Formula & Space group & System & Theory & Remark & Result & measured \\
\hline
Fe4AsP & P4mm, #99 & - & MACE-MPA-0 (machine-learned potential) & not the ground state & elastic modulus C44 20.14 GPa; Poisson's ratio (Voigt–Reuss–Hill average) 0.384 & - \\
SnGe & P-3m1, #164 & (10-10)-oriented surface, 11.1 Å slab, dangling bonds saturated with H & r²SCAN & - & surface energy γ relative to the bulk crystal and gas-phase H2 0.196 J m-2 & - \\
LuBi2O4Cl & P4/mmm, #123 & S on the Cl site, substituted fraction x = 1/4 & PBE & doubtful & net spin magnetization integrated over the cell 0.853 μB; largest local spin magnetic moment μ_spin 0.267 μB & - \\
germanium diiodide & R-3m, #166 & free-standing 2D crystal, 3 ML & LDA & - & conduction band minimum below the vacuum level 3.89 eV & - \\
Si & C2/m & (001) surface, 17.4 Å film, hydrogen-capped & r²SCAN & - & valence band maximum below the vacuum level 5.02 eV & - \\
potassium bismuth sulfide & R-3m, #166 & (11-20)-oriented surface, 6.1 Å thin film & RPBE & doubtful: it includes the strain energy of another functional's geometry & γ_surf 0.41 J m-2 & - \\
In2Al2AsSb3 & Pmm2, #25 & Ti on the In site (next to 2 As and 2 Sb), substituted fraction x = 1/8 & r²SCAN & - & net spin magnetization integrated over the cell 1 μB; largest local spin magnetic moment μ_spin 0.877 μB & - \\
HfTaN2 & Amm2, #38 & Zr on the Hf site (site 2 of 2), with 16.7% zirconium & r²SCAN & - & mean density of states in a window of roughly ±0.4 eV centred on E_F 0.312 states/eV per atom & - \\
NbTiN2 & P3m1, #156 & (11-20)-oriented surface, 8.0 Å thin film & r²SCAN & - & electron work function 3.54 eV & - \\
CdI2-type MgI2 & P-3m1 & sheet, 3 layers & LDA & - & cleavage energy E_cl 0.18 J m-2 & - \\
Pb2SeS & P4/mmm, #123 & (110)-oriented surface, 9.2 Å thin film & PBEsol & - & calculated energy band gap 0.71 eV & bulk PbS0.5Se0.5 (alloy, Fm-3m): band gap 0.33 eV (300 K) \\
Hf2TiS6 & C2/m, #12 & free-standing 2D crystal, 2 ML & PET-MAD-S 1.6+D3(BJ) (machine-learned potential) & - & cleavage energy E_cl 0.41 J m-2 & - \\
GeSi7 & P3m1, #156 & neutral vacant Si site (site 3 of 7), supercell size: 32 atoms & HSE06 & - & calculated largest energy gap near the Fermi level 1.088 eV; calculated HOMO-LUMO energy gap ΔE_HL 1.088 eV & - \\
ZrNi4Zn & F-43m, #216 & neutral vacant Zr site, supercell size: 24 atoms & PBEsol & - & mean outward relaxation of the nearest neighbours around the defect -0.066 Å; maximum atomic displacement in the host lattice 0.330 Å & - \\
Ga3AlN4 & P-43m, #215 & neutral vacant Ga site, 32-atom simulation cell, with respect to the elemental phases & PBE+D3(BJ) & doubtful: it includes the strain energy of another functional's geometry & E_form 7.23 eV & - \\
CdZnSSe & P3m1, #156 & In on the Zn site (next to 4 S), with 12.5% indium & LDA & doubtful & net spin magnetization integrated over the cell 0.001 μB; largest local spin magnetic moment μ_spin 0.000 μB & - \\
HZO & Pmmn, #59 & (100)-oriented surface, 3.6 Å thin film & PBE & - & valence band maximum below the vacuum level 6.31 eV & - \\
lead bromide & Pnma, #62 & free-standing 2D crystal, 1L & rev-vdW-DF2 & - & valence band maximum below the vacuum level 7.20 eV & - \\
CdI2-type titanium ditelluride & - & - & SevenNet-l3i5 (machine-learned potential) & doubtful: it includes the strain energy of another functional's geometry & E_form -0.69 eV per atom & formation enthalpy -50.9 kcal/mol \\
delta′-LiAl3 & Pm-3m, #221 & (111)-oriented surface, 9.3 Å thin film & PBE & doubtful & mean density of states in a window of roughly ±0.2 eV centred on E_F 0.382 states/eV per atom & - \\
indium antimonide & Pa-3, #205 & (001)-oriented surface, 7.9 Å thin film & PBE & - & calculated smallest direct gap 0.731 eV & bulk InSb (zinc blende, F-43m): band gap 0.24 eV \\
MoReS2Te2 & Cm & - & PBE+D3(BJ) & - & mean density of states in a window of roughly ±0.2 eV centred on E_F 0.440 states/eV per atom & - \\
Hf2ZrSe6 & P-31m & sheet, 2 layers & PBE+D3(BJ) & - & conduction band minimum below the vacuum level 5.11 eV & - \\
eta2-AlCu & - & Si on the Al site (next to 5 Al and 6 Cu), substituted fraction x = 1/15 & r²SCAN & doubtful: it includes the strain energy of another functional's geometry & substitutional energy 0.90 eV & - \\
CdGeI6 & P312, #149 & free-standing 2D crystal, 3 ML & PBE+D3(BJ) & - & cleavage energy E_cl 0.22 J m-2 & - \\
A15 V3Sn & Pm-3n, #223 & Pb on the Sn site, with 25% lead & r²SCAN & - & lattice parameter a 4.954 Å; mean dopant–neighbour distance over the 12 closest atoms 2.805 Å; relative change in volume per atom 0.908 % & - \\
TiSSe & P3m1 & - & LDA & - & volume per atom 18.8 Å^3/atom & - \\
Ge2SeTe & Pmc21, #26 & - & LDA & doubtful: it includes the strain energy of another functional's geometry & E_form -0.08 eV per atom & - \\
Zr2CS MAX phase & P63/mmc & (11-20) surface, 6.8 Å film & PBE & - & mean nearest-neighbour (NN) spacing 2.323 Å; separation of the film's two opposite outermost atomic planes 5.560 Å; minimum atomic pair distance r_min 2.214 Å & - \\
Zn2SnGeN4 & Pc, #7 & - & PBE & - & E_form -0.15 eV per atom & - \\
alpha-quartz silica & - & (0001)-oriented surface, 9.1 Å thin film & PBE+D4 & - & valence band maximum below the vacuum level 8.44 eV & SiO2 (amorphous): ionisation energy 9.4 eV \\
In5P2As3 & Cm, #8 & Hg on the In site (next to 3 As and 1 P), substituted fraction x = 1/15 & PET-MAD-S 1.6 (machine-learned potential) & - & substitutional energy 1.31 eV & - \\